1. SrB2S4 (I422): r2SCAN+rVV10 magnetic moment 0.0 μB per atom
2. hexagonal Li3RaHg2 (P6/mmm, no. 191): r2SCAN magnetic moment 0.0 μB per atom
3. cubic Li2MgPb (F-43m, no. 216): PBEsol magnetic moment 0.0 μB per atom
4. rhombohedral Ca5Ga6Te2 (R-3m, no. 166): r2SCAN magnetic moment 0.0 μB per atom
5. trigonal NaTc3O9 (P-3m1, no. 164): r2SCAN magnetic moment 0.0 μB per atom
6. Na2NiO2 (Cmc21): r2SCAN+rVV10 magnetic moment 0.0 μB per atom
7. hexagonal LiIO3 (P63, no. 173): r2SCAN magnetic moment 0.0 μB per atom
8. trigonal CaMg7B2 (P3m1, no. 156): PBEsol magnetic moment 0.0 μB per atom
9. Ca3NiN (Pm-3m): r2SCAN magnetic moment 0.0 μB per atom
10. CaBi2 (Cmcm): r2SCAN+rVV10 magnetic moment 0.0 μB per atom
11. monoclinic KCuCO3 (P21/m, no. 11): r2SCAN+rVV10 magnetic moment 0.0 μB per atom
12. CrB-type VB: PBE magnetic moment 0.0 μB per atom
13. monoclinic La2NBrCl2 (C2/m, no. 12): r2SCAN magnetic moment 0.0 μB per atom
14. monoclinic LiPS2 (Cc, no. 9): r2SCAN magnetic moment 0.0 μB per atom
15. monoclinic Na2PbMgO4 (P2/m, no. 10): PBEsol magnetic moment 0.0 μB per atom
16. KTaB2O6 (Pmc21): PBEsol magnetic moment 0.0 μB per atom
17. AuSi3P3 (R3m): r2SCAN+rVV10 magnetic moment 0.0 μB per atom
18. Zr3Rh5 (Cmcm): r2SCAN magnetic moment 0.0 μB per atom
19. tetragonal BaPd2P2 (P4/mmm, no. 123): PBEsol magnetic moment 0.0 μB per atom
20. orthorhombic AuICl2 (C2221, no. 20): rev-vdW-DF2 magnetic moment 0.0 μB per atom
21. beta-FeB: r2SCAN magnetic moment 0.0 μB per atom; vs lab value: saturation moment per atom = 0.549 μB (powder, magnetometry)
22. tetragonal Cs2PdHgH6 (I4/mmm, no. 139): r2SCAN magnetic moment 0.0 μB per atom
23. Ge2AsSeCl3 (Pm): r2SCAN magnetic moment 0.0 μB per atom
24. BaRh6P4 (P-6m2): r2SCAN magnetic moment 0.0 μB per atom